{"compound": "Pt₃Te₂", "space_group": "R3̄m", "method": "vdW-DF-cx", "net spin moment [μB/atom]": 0.0}
{"compound": "SrInGe", "space_group": "Pnma", "method": "r²SCAN+rVV10, from the Fermi surface", "average plasma frequency [eV]": 3.68}
{"compound": "tin selenide", "space_group": "Pmn2₁", "method": "r²SCAN", "mean atomic volume [Å³ per atom]": 29, "experiment": "SnSe (Fm-3m): volume = 27.27 Å³/atom (diffraction)"}
{"compound": "cotunnite-type stannous chloride", "method": "HSE", "theoretical direct gap Eg^dir [eV]": 4.16, "experiment": "band gap = 3.9 eV (300 K, diffuse reflectance)"}
{"compound": "AgCd4P3", "space_group": "I-4m2", "system": "temperature: 300", "method": "PET-OMAD, anharmonic (SCPH), static frequency at 300 K (on a structure that the potential relaxed and DFT didn't)", "static ω(Γ) of the lowest optical branch at T = 300 K (SCPH, MLIP) [cm⁻¹]": 14}
{"compound": "Pb₃SnSiSe₇", "space_group": "P6₃", "method": "r²SCAN", "mass per unit volume [g/cm³]": 6.59, "energy above the lowest-energy combination of other phases [meV atom⁻¹]": 31, "atomization energy per atom [eV atom⁻¹]": 3.40}
{"compound": "AgS2", "space_group": "Pa-3", "method": "r²SCAN, from the optical spectrum", "free-carrier plasma frequency ωp [eV]": 4.48}
{"compound": "TeSe₂", "space_group": "C2", "method": "optB86b-vdW", "mean atomic volume [Å³ per atom]": 27}
{"compound": "Ca₂PbMoO₆", "space_group": "R3", "method": "r²SCAN", "formation energy from the elements [eV atom⁻¹]": -2.5}
{"compound": "La₂Mg₃Cd", "space_group": "P6₃/mmc", "method": "r²SCAN", "mean atomic volume [Å³ per atom]": 27}
{"compound": "KAs8", "space_group": "P-3m1", "method": "r²SCAN, from the optical spectrum", "free-carrier plasma frequency ωp [eV]": 3.66}
{"compound": "Li₂NiSi", "space_group": "P4/nmm", "method": "r²SCAN", "net spin moment [μB/atom]": 0.0}
{"compound": "Cs2Sn3S6", "space_group": "C2/m", "system": "gap: HSE06, wavelength: 490, thickness: 500", "method": "an independent-particle absorption spectrum (r²SCAN, shifted to HSE06's gap)", "theoretical offset of the absorption edge above Eg [eV]": 0.20, "RI at 490 nm": 2.35, "optical anisotropy Δn (490 nm)": 0.285}
{"compound": "Fe3IrN", "space_group": "Pm-3m", "method": "GGA-PBE", "highest magnetic moment on any atom [μB]": 2.19, "magnetization [T]": 1.63, "magnitude of the spin polarization at the Fermi level [%]": 26, "E(lowest non-FM order) − E(FM) [meV per magnetic atom]": 10}
{"compound": "Li2TmTl5", "space_group": "P4/mmm", "method": "PBEsol, at 300 K with vibrations", "PBEsol volume at 300 K including vibrational effects [Å³ per atom]": 23.38}
{"compound": "AgCd", "space_group": "Pnma", "method": "r²SCAN", "mass per unit volume [g/cm³]": 9.76, "energy above the lowest-energy combination of other phases [meV atom⁻¹]": 5, "atomization energy per atom [eV atom⁻¹]": 2.03, "DOS at EF [per eV per atom]": 0.29}
{"compound": "Si₃(BO₃)₄", "space_group": "I4̄3d", "method": "HSE", "theoretical electronic band gap [eV]": 8.1}
{"compound": "RbLiCl₂", "space_group": "P4/nmm", "method": "r²SCAN+rVV10", "mass per unit volume [g/cm³]": 2.68, "energy above the lowest-energy combination of other phases [meV atom⁻¹]": 0, "atomization energy per atom [eV atom⁻¹]": 3.47}
{"compound": "Li₅Ca₄MgAs₅", "space_group": "R3m", "method": "r²SCAN+rVV10", "net spin moment [μB/atom]": 0.0}
{"compound": "GeTe₃I₂", "space_group": "P3̄m1", "method": "r²SCAN+rVV10", "mean atomic volume [Å³ per atom]": 35}
{"compound": "KY(CN₂)₂", "space_group": "R3̄m", "method": "r²SCAN", "net spin moment [μB/atom]": 0.0}
{"compound": "YAlSb₂O₈", "space_group": "P2/c", "method": "HSE", "theoretical direct gap Eg^dir [eV]": 4.02, "mass per unit volume [g/cm³]": 6.05}
{"compound": "YTa₃Te₃", "space_group": "P6₃/m", "system": "element: Te", "method": "a learned potential, harmonic, on a structure that the potential relaxed and DFT didn't", "frequency of the softest zone-centre optic mode with a machine-learning interatomic potential (negative when imaginary) [cm⁻¹]": -26, "highest zone-centre mode wavenumber from an ML force field neglecting LO/TO splitting [cm⁻¹]": 185, "lowest phonon frequency at cell-doubling wavevectors from a machine-learning potential (negative if imaginary) [cm⁻¹]": -17, "frequency of the most unstable phonon mode with a machine-learned interatomic potential (negative, or 0 if all modes are stable) [cm⁻¹]": -26, "phonon ω_max (MLIP) [cm⁻¹]": 201}
{"compound": "CsTlF3", "space_group": "Fm-3m", "method": "r²SCAN+rVV10", "mass per unit volume [g/cm³]": 6.12, "atomization energy per atom [eV atom⁻¹]": 3.63}